Compound, Symmetry, Case, Functional, Remark, Highest zone-center phonon [cm-1], experimental value
Cd₃SnSe₄, I-42m, -, HSE, without LO-TO splitting, 171, -
Nb₂Cu, I4/mcm, -, HSE12, without LO-TO splitting, 322, -
Hf2MnAu, P4/mmm, -, r²SCAN, doubtful; without LO-TO splitting, 229, -
Cs₂SeI₄, I4/mmm, -, r²SCAN+D3(BJ), without LO-TO splitting, 138, -
CoZnSn₂O₆, R3, -, r²SCAN, without LO-TO splitting, 625, -
Mg2SiO4, P-3m1, +3.6% uniaxial strain along [11-20], r²SCAN, without LO-TO splitting, 979, unstrained Mg2SiO4 (Fd-3m): highest zone-centre phonon 834 cm⁻¹ (Raman)
RhSi2, Fm-3m, -, GGA-PBEsol, without LO-TO splitting, 291, -
InGa4NAs4, R3m, -, r²SCAN, without LO-TO splitting, 579, -
CaRuAs, P-6m2, -, GGA-PBEsol, without LO-TO splitting, 290, -
MgY₂F₈, C2/m, -, r²SCAN+D3(BJ)-ATM, without LO-TO splitting, 611, -
AgSO₃, P2₁/m, -, r²SCAN, without LO-TO splitting, 1151, -
CsRb₃Tl₂Ag₂Te₄, Pm, -, PET-OMat-S (machine-learned potential), without LO-TO splitting, 133, -
Ba4GeP, P4/mmm, +1.8% shear strain between [110] and [001], MACE-MPA-0 (machine-learned potential), without LO-TO splitting, 147, -
CaTa₂O₆, P4/mmm, -, PET-OMat-S (machine-learned potential), without LO-TO splitting, 883, -
Cr3Si-type Nb₃Rh, -, uniaxial [110] strain of +1%, HSE, without LO-TO splitting, 326, -
coesite (SiO₂), -, -, GGA-PBEsol, without LO-TO splitting, 1195, "SiO2 (rutile (stishovite), P42/mnm): highest zone-centre phonon 967 cm⁻¹ (Raman scattering)"